In experiments on AlSb (F-43m), the highest zone-centre phonon is 319 cm⁻¹ (infrared reststrahlen reflectivity). At the GGA-PBE level, wurtzite AlSb (P63mc) (remark: without LO-TO splitting) shows a maximum zone-center phonon frequency (no LO-TO splitting) of 311 cm⁻¹.
At the GGA-PBEsol level, a freestanding sheet of SiPH6F shows a geometric thickness (center to center of the outermost atoms) of 3.306 Å, a lattice parameter a of 5.108 Å and a ⟨d⟩ from the Si site to its 3 NNs of 1.499 Å.
According to PET-OMat-S (machine-learned potential), L12 trinickel silicide has a softest optical mode frequency at q = 0 (negative if unstable) of 190.8 cm⁻¹.
In experiments on unstrained MoTe2 (2H, P63/mmc), the band gap is 1.0 eV (indirect, bulk). According to HSE, 2H-molybdenum ditelluride ([11-20] axis strained uniaxially by +0.5%) has a computed energy band gap of 1.2 eV.
At the GGA-PBE level, CaCoNiAs2 (I-4m2) shows a density of electronic states g(E) within roughly 0.2 eV on either side of the Fermi level of 0.737 states/eV per atom, a spin polarization ratio near the Fermi energy of -35.58 % and a highest spin magnetic moment among all atomic sites of 0.707 μ_B.
At the GGA-PBEsol level, CoNi3Ge2Si2 (Pm) ((001) in-plane biaxial strain of +1%) shows a density of electronic states g(E) within roughly 0.2 eV on either side of the Fermi level of 0.288 states/eV per atom, an elastic strain energy of 2.182 meV per atom and an average in-plane stress (σ_xx + σ_yy)/2 (tensile > 0) of 2.792 GPa.
At the GGA-PBEsol level, Ga3Al4P2As5 (Cm) ((010) in-plane biaxial strain of -2%) shows a d_max from As to its first coordination shell of 2.436 Å and a lattice strain Δd/d_0 of the (010) planes of 1.318 %.
At the GGA-PBE level, Al4P3N (Amm2) (remark: doubtful) shows a Debye temperature derived from elastic moduli of 550.5 K.
At the GFN1-xTB (tight binding) level, Al7P6As (Cm) shows a V/N of 21 Å³ per atom.
Experimentally, Bi2Se3 (R-3m) has a volume of 28.38 Å³/atom (diffraction). At the PBE+D3(BJ) level, rhombohedral bismuth selenide shows a V/N of 28 Å³ per atom.
At the GFN1-xTB (tight binding) level, Ga2AlPAs2 (Pm) ((001) in-plane biaxial strain of -2%) shows a V/N of 22 Å³ per atom.
At the optB88-vdW level, YScInN3 (Imm2) shows a computed minimum vertical band gap of 1.535 eV.
According to GGA-PBE, LiCa4GaAs4 (Cm) (+1.6% uniaxial strain along [001]) has a lattice parameter a of 15.95 Å, a b lattice parameter of 4.227 Å, a unit-cell edge length c of 7.342 Å, a D_calc of 3.601 g/cm^3, a mean distance to the closest neighbouring atom of 2.686 Å and a distance from arsenic to the closest atom in its first coordination shell of 2.473 Å.
According to rigid-ion Morse (force field), GeSi3O8 (Cmmm) ((001) in-plane biaxial strain of -1.6%) has an elastic strain energy of 6.310 meV per atom and an average in-plane stress (σ_xx + σ_yy)/2 (tensile > 0) of -7.631 GPa.
At the PET-OMAD-S (machine-learned potential) level, WN (tungsten mononitride) (I4/mmm) ((001) in-plane biaxial strain of -1.2%) shows an elastic strain energy of 7.277 meV per atom and an average in-plane stress (σ_xx + σ_yy)/2 (tensile > 0) of -8.766 GPa.
According to GGA-PBEsol, YAl3Ga2N6 (P3m1) has a V/N of 10 Å³ per atom.